Q: What does HSE06 give for hexagonal NaBaPdH3 (P6_3/mmc)?
A: The magnetic moment is 0.0 Bohr magnetons per atom.

Q: What does r2SCAN give for Ta2Ni3Si (P63/mmc)?
A: The max. atomic moment is 0.57 μB, the saturation magnetization is 0.44 T and the absolute DOS spin polarization at EF is 5 %.

Q: What does r2SCAN0 give for cubic K3YCl6 (Fm-3m)?
A: The magnetic moment is 0.0 Bohr magnetons per atom.

In experiments on NaAlH4 (I41/a), the volume is 11.92 Å³/atom (diffraction).
Q: What does PBE give for cubic NaAlH4 (P-43m)?
A: The V/N is 14 A^3/atom.

Task: estimate the r2SCAN result for TiW3Ni2B4 (Pmm2).
Answer: magnetic moment 0.0 Bohr magnetons per atom

Q: What does HSE06 give for rhombohedral KNaSr3Sn2 (R3m)?
A: The calculated energy gap is 0.8 eV.

Task: estimate the r2SCAN+D4 result for C4O2NCl3 (P21).
Answer: V/N 19 A^3/atom

Q: What does HSE06 give for rhombohedral Li5MgZnN3 (R3m)?
A: The calculated energy gap is 2.4 eV.

Task: estimate the PBE force theorem, Monte Carlo result for cubic Cs4CaCr3I12 (Im-3) (transition: Curie).
Answer: force-theorem Curie point 263 K

Task: estimate the r2SCAN result for WCoP (P-62m).
Answer: V/N 12 A^3/atom

Task: estimate the r2SCAN result for hexagonal SrCoOS (P6_3mc).
Answer: net magnetization per magnetic atom after relaxation of the spin directions 0.00 μB

Q: What does r2SCAN+U give for cubic Sr2CrO4 (Fd-3m)?
A: The magnetic moment is 0.3 Bohr magnetons per atom.

Q: What does r2SCAN+rVV10 give for Sr4SiI3Br (C2/m)?
A: The mass density is 3.96 g cm⁻³, the decomposition energy (negative if stable) is 46 meV/atom and the atomisation energy per atom is 3.59 eV atom⁻¹.

Q: What does PBE give for AgMn3F10 (C2/m)?
A: The magnetic moment is 0.9 Bohr magnetons per atom.

Q: What does r2SCAN+D4 give for rhombohedral Bi2SeS2 (R3m)?
A: The magnetic moment is 0.0 Bohr magnetons per atom.

Q: What does PBE give for Hf3W2Co3B (P63/mcm)?
A: The mass density is 13.55 g cm⁻³, the decomposition energy (negative if stable) is 170 meV/atom, the atomisation energy per atom is 6.61 eV atom⁻¹ and the DOS at EF is 0.84 per eV per atom.

Task: estimate the r2SCAN result for hexagonal Sc3PtAu2In3 (P-62m) (NM calculation).
Answer: formation enthalpy -0.9 eV atom⁻¹

Q: What does r2SCAN give for monoclinic ReP2O7 (P2_1)?
A: The formation enthalpy is -2.1 eV atom⁻¹.

Task: estimate the r2SCAN+rVV10 result for monoclinic Cu3Ni2S12 (P2/m).
Answer: formation enthalpy -0.2 eV atom⁻¹

Task: estimate the r2SCAN+rVV10 result for monoclinic AgPdO2 (P2/m).
Answer: V/N 13 A^3/atom

Q: What does PBE give for NbMoAs (Pnma)?
A: The mass density is 8.97 g cm⁻³, the decomposition energy (negative if stable) is 147 meV/atom, the atomisation energy per atom is 5.74 eV atom⁻¹ and the DOS at EF is 0.60 per eV per atom.

Task: estimate the r2SCAN+rVV10 result for tetragonal CdIn2SnSe4 (I-42m).
Answer: mass density 5.90 g cm⁻³, decomposition energy (negative if stable) 178 meV/atom and atomisation energy per atom 3.07 eV atom⁻¹

Task: estimate the r2SCAN result for monoclinic Na2Cu2F7 (C2/c).
Answer: mass density 3.83 g cm⁻³, decomposition energy (negative if stable) -15 meV/atom, atomisation energy per atom 3.72 eV atom⁻¹ and DOS at EF 0.12 per eV per atom

Task: estimate the r2SCAN result for orthorhombic CsAuF4 (Immm).
Answer: formation enthalpy -2.0 eV atom⁻¹